DFT results

| crystal | symmetry | case | theory | remark | result | experiment |
|---|---|---|---|---|---|---|
| ordered Ga0.5Al0.5Sb0.25P0.25As0.5 | Aem2 | - | r²SCAN | - | volume 23.6 A^3/atom | - |
| AsFeInN | P3m1 | - | r²SCAN | - | density of states N(E) averaged over approximately E_F ± 0.2 eV 0.483 states/eV per atom | - |
| delta′-dititanium nitride | - | (001)-plane biaxial strain: +0.8% | GFN1-xTB (tight binding) | - | ΔE vs. the undeformed cell 1.087 meV atom⁻¹; average in-plane stress (σ_xx + σ_yy)/2 (tensile > 0) 1.601 GPa | - |
| Co2FeP2W | Pmc21 | biaxially strained by -4.5% in the (001) plane, cell otherwise fixed | MACE-MPA-0 (machine-learned potential) | - | ΔE vs. the undeformed cell 93.13 meV atom⁻¹; average in-plane stress (σ_xx + σ_yy)/2 (tensile > 0) -34.78 GPa | - |
| zeta-C3Nb4 | - | uniaxially strained by -0.5% along [11-20] | GGA-PBEsol | - | calculated electronic band gap 0.00 eV | - |
| CdCl2-type NiI2 | R-3m | - | vdW-DF2 | not the ground state | volume 33.2 A^3/atom | - |
| NaMnAsO4 | Pnma | +3.6% shear strain between [010] and [100] | GGA-PBE | not the ground state | magnetization M 0.71 μB/atom | - |
| iron platinum | Pm-3m | - | PET-OMat-S (machine-learned potential) | not the ground state | volume 14.2 A^3/atom | FePt (P4/mmm): volume 13.80 Å³/atom (diffraction) |
| PbSiGe2 | R3m | - | GGA-PBEsol | - | formation energy 0.23 eV/atom | - |
| zinc-blende Si0.5Ge0.5 | - | - | GGA-PBE | doubtful: it includes the strain energy of another functional's geometry | formation energy 0.03 eV/atom | - |
| CdSn3Te4 | P-43m | in the unit cell of CdZn3Te4 | GGA-PBEsol | - | density of states N(E) averaged over approximately E_F ± 0.2 eV 0.447 states/eV per atom | - |
| trigonal tellurium | - | - | r²SCAN | - | volume 35.7 A^3/atom | volume 33.94 Å³/atom (diffraction) |
| sodium thioarsenate | P-421c | (100)-plane biaxial strain: +1.2% | GGA-PBE | - | ΔE vs. the undeformed cell 0.617 meV atom⁻¹; average in-plane stress (σ_xx + σ_yy)/2 (tensile > 0) 0.526 GPa | - |
| AsFePt | P-62m | (0001)-plane biaxial strain: -3.6% | PET-OMat-S (machine-learned potential) | - | volume 14.7 A^3/atom | - |
| ilmenite-type MnNiO3 | R-3 | (11-20)-plane biaxial strain: -0.8% | PBE+U | doubtful | electron band mass 2.57 m₀ | - |
| O5VW | I4mm | under 6 GPa pressure | GGA-PBE | - | volume 16.2 A^3/atom | - |
| CaCl6Pb2 | I4/mmm | - | GGA-PBE | - | formation energy -1.44 eV/atom | - |
| HfO6Pb2V | P4mm | - | PBE+U | - | maximum spin magnetic moment on a single atom 1.020 μB | - |
| lithium antimonate | R-3 | - | r2SCAN+D4 | doubtful | direction-averaged hole mass m_h (harmonic mean) 3.151 m₀ | - |
| ordered W0.5Mo0.5S1.75Se0.25 | Pm | (001)-plane biaxial strain: -2.4% | PBE+D3(BJ) | - | direction-averaged hole mass m_h (harmonic mean) 0.859 m₀; ΔE vs. the undeformed cell 19.31 meV atom⁻¹; average in-plane stress (σ_xx + σ_yy)/2 (tensile > 0) -7.420 GPa | - |
| ordered Ge0.25Si0.75O2 | Cmmm | sheared by +3.38% between the [010] and [001] axes | DFT-LDA | - | calculated electronic band gap 3.94 eV | - |
| InN8Sc4Y3 | Pm | under 1.5 GPa pressure | HSE | - | calculated min. direct gap 1.490 eV | - |
| In4Ga2P3As3 | Cm | - | PET-MAD-S 1.6 (machine-learned potential) | - | formation energy -0.39 eV/atom | - |
| palladium ditelluride | Pa-3 | - | MACE-MPA-0 (machine-learned potential) | - | volume 25.0 A^3/atom | PdTe2 (P-3m1): volume 23.90 Å³/atom (113 K, diffraction) |
| NbNi9In2 | P4/mmm | - | GGA-PBEsol | doubtful | density of states N(E) averaged over approximately E_F ± 0.4 eV 0.569 states/eV per atom | - |
| HfSe6TiZr | - | sheet, ε_biax = +0.75% in plane | HSE | - | E_vac − E_VBM 5.81 eV | - |
| ordered Ge0.125Si0.875 | P3m1 | - | PET-MAD-S 1.6 (machine-learned potential) | - | volume 20.5 A^3/atom | - |
| PbBi2Nb2O9 | I4/mmm | at 8 GPa | PBE+D3(BJ) | - | volume 12.8 A^3/atom | PbBi2Nb2O9 (I4/mmm) at ambient pressure: volume 13.78 Å³/atom (diffraction) |
| BaSrPb2O6 | P4/mmm | - | MACE-MPA-0 (machine-learned potential) | without LO-TO splitting | ω_max(Γ) 615 1/cm | - |
| NbTe4W | - | sheet, uniaxial strain ε_xx = +3%, x ∥ shortest lattice vector | DFT-LDA | doubtful | ΔE vs. the undeformed cell 7.114 meV atom⁻¹ | - |
| ordered Ga0.2Al0.8P | Cm | (001)-plane biaxial strain: -2% | PBE0@PBE | - | calculated electronic band gap 2.67 eV | - |
| silver chromium disulfide | R3m | (0001)-plane biaxial strain: -4.5% | GGA-PBEsol | - | volume 16.5 A^3/atom | unstrained AgCrS2 (R3m): volume 17.93 Å³/atom (4 K, diffraction) |